HoTe3 (holmium tritelluride) in #63 by r²SCAN+rVV10 => mean atomic volume 29.6 Å³/atom; vs measured: volume = 29.07 Å³/atom (300 K, diffraction)
Hf2Te in C2/m by r²SCAN, harmonic => lowest zone-center optical phonon frequency from r2SCAN (imaginary modes shown as negative) 45 cm-1, ω_max(Γ) (r2SCAN, no LO-TO splitting) 181 cm-1, r2SCAN minimum phonon frequency ω_min over cell-doubling modes (< 0 if imaginary) 27 cm-1, largest-magnitude imaginary frequency in the r2SCAN phonon spectrum (shown as negative, 0 if none) 0 cm-1, highest frequency in the r²SCAN phonon dispersion 184 cm-1, average phonon frequency ⟨ω⟩ calculated with r2SCAN 117 cm-1
AlB2-type CaGa2 by r2SCAN meta-GGA => formation energy from the elements -0.58 eV/atom; vs measured: CaGa2 (P63/mmc): formation enthalpy = -116 kJ/mol (give or take 0.05, at 298 K, by liquid-gallium solution calorimetry)
InAl3Te4 in #186 by r²SCAN+rVV10 => formation energy from the elements -0.43 eV/atom
RbSm2CuSe4 in #63 by r2SCAN meta-GGA (remark: 4f moments left out) => magnetic moment per atom 0.00 μB per atom
Ho5S7 in #12 by r2SCAN meta-GGA => shear elastic modulus 44 GPa, Young's modulus (Y) 112 GPa
ZrPd2 in #139 by r2SCAN meta-GGA => shear elastic modulus 32 GPa, Young's modulus (Y) 90 GPa
Ag2InBSe4 in #82, Co interstitial (Co_i) by the study of a defect (r²SCAN, against HSE06's band edges) => defect formation energy (DFE) with EF at the center of the band gap, under defect-favoring growth conditions 2.20 eV, energy to form the interstitial from its elemental reservoir at a mid-gap Fermi level 1.41 eV
NaMgAs in #129 by r2SCAN meta-GGA => shear elastic modulus 23 GPa, Young's modulus (Y) 56 GPa
bixbyite indium oxide, Ni atom occupying an In lattice site (Ni_In) by r²SCAN, against HSE06's band edges => donor ionization energy ΔED from the conduction band edge 0.93 eV, acceptor charge transition level referenced to the VBM 2.03 eV, ionisation energy of the defect's deepest level with respect to the closer band edge 0.93 eV, defect emission peak energy 0.95 eV, classical capture barrier 0.32 eV
Bi2SiS4 in R-3m, (0001) surface by r²SCAN+rVV10 => surface energy γ 0.14 J/m^2
Cd2ZnSe3 in #9 by DD-r²SCANH with spin-orbit coupling => theoretical band gap Eg 1.94 eV; vs measured: Cd2ZnSe3 (alloy, P63mc): band gap = 1.99 eV (295 K, photoluminescence)